DFT results

hexagonal Mn3Sn [P6_3/mmc], 2 GPa; DFT-PBEsol; lattice constant a 5.346 Å; lattice constant c 4.234 Å; density 8.986 g/cm³; mean distance to the nearest neighbour 2.489 Å; shortest distance from Sn to its first shell of neighbours 2.677 Å; longest distance from Sn to its first shell of neighbours 2.706 Å
orthorhombic Ti2Ag [Cmmm]; DFT-PBEsol; lattice constant a 3.970 Å; lattice constant b 12.03 Å; lattice constant c 4.135 Å; density 6.851 g/cm³; mean distance to the nearest neighbour 2.811 Å
tetragonal LiCo2SbSe4 [I-42m], ε_biax = -0.5% in the (001) plane; DFT-r2SCAN; lattice constant a 5.435 Å; lattice constant c 12.00 Å; density 5.271 g/cm³; mean distance to the nearest neighbour 2.361 Å; shortest distance from Sb to its first shell of neighbours 2.711 Å; longest distance from Sb to its first shell of neighbours 2.711 Å
alpha-oxygen, ε_biax = -4.5% in the (100) plane; rVV10; lattice constant a 5.903 Å; lattice constant b 3.201 Å; lattice constant c 4.049 Å; density 1.613 g/cm³; mean distance to the nearest neighbour 1.228 Å; shortest distance from O to its first shell of neighbours 1.228 Å [experiment: unstrained O2 (α, C2/m): density 1538 kg/m³]
triclinic C24H12Cl4N4O2S8 [P-1], 0.5 GPa; r²SCAN+D3(BJ); lattice constant a 3.642 Å; lattice constant b 11.91 Å; lattice constant c 15.60 Å; density 1.971 g/cm³; mean distance to the nearest neighbour 1.304 Å; shortest distance from O to its first shell of neighbours 1.254 Å [experiment: C24H12Cl4N4O2S8 (P-1): a = 3.757, b = 12.243, c = 15.804 Å (293.1 K, X-ray diffraction, on the paper's own axes)]
BaPd [Pnma]; DFT-PBEsol (remark: doubtful); lattice constant a 8.307 Å
Sc4SiPS2 [F222]; DFT-PBEsol; lattice constant a 7.409 Å; lattice constant b 7.416 Å; lattice constant c 10.50 Å; density 3.489 g/cm³; mean distance to the nearest neighbour 2.613 Å
87R-SiC [R3m], -1.5% uniaxial strain along [1-100]; DFT-HSE06; lattice constant a 3.042 Å; lattice constant c 218.9 Å; density 3.273 g/cm³; mean distance to the nearest neighbour 1.867 Å; shortest distance from Si to its first shell of neighbours 1.866 Å; longest distance from Si to its first shell of neighbours 1.889 Å [experiment: unstrained SiC (4-layer polytype, P63mc): density 3.2 g/cm³ (ceramic, sintered, mixed 4H/6H, powder with 1.69 wt% O); unstrained SiC (84R, R3m): a = 3.08, c = 211.4 Å]